[SOGGA11] hexagonal gadolinium oxide in P-3m1: cell volume per atom = 14 Å3/atom [measured: Gd2O3 (Ia-3): volume = 15.80 Å³/atom (293 K, diffraction)]
[r²SCAN] Al4B3P3As4 in R3m, [0001] axis strained uniaxially by +0.75%: unit-cell edge length a = 3.668 Å, c-axis lattice parameter = 65.11 Å, crystal density = 3.501 g/cm3, average nearest-neighbour interatomic distance = 2.200 Å, shortest P–neighbor distance in the first coordination shell = 2.203 Å, longest center-to-vertex distance in the P coordination polyhedron = 2.381 Å
[PBEsol] gamma-magnesium orthogermanate, under 10 GPa: theoretical minimum direct band gap = 3.632 eV [measured: Mg2GeO4 (spinel, Fd-3m): optical gap = 5.1 eV (film, spectroscopic ellipsometry)]
[PET-OMat-S (machine-learned potential)] TiTa2VC3 in R3m: G_VRH = 97.08 GPa, Young's modulus (Voigt–Reuss–Hill average) = 254.4 GPa, elastic constant C11 = 445.8 GPa, elastic constant C12 = 137.2 GPa, elastic constant C13 = 119.9 GPa, elastic constant C33 = 376.6 GPa
[PBEsol] Au4AgBi in C2/m: cell volume per atom = 19 Å3/atom
[HSE06] InBiNb2O8 in I-4: cell volume per atom = 12 Å3/atom
[PBEsol] B2 NiGa in Pm-3m: D(E) averaged from about 0.2 eV below to about 0.2 eV above EF = 0.433 states/eV per atom, Fermi velocity averaged over the Fermi surface = 6.892 10⁵ m/s
[HSE06+D3(BJ)] C28H20N2O4 in C2/c, under 1.5 GPa: lowest zone-center optical phonon frequency (negative if imaginary) = 38.82 1/cm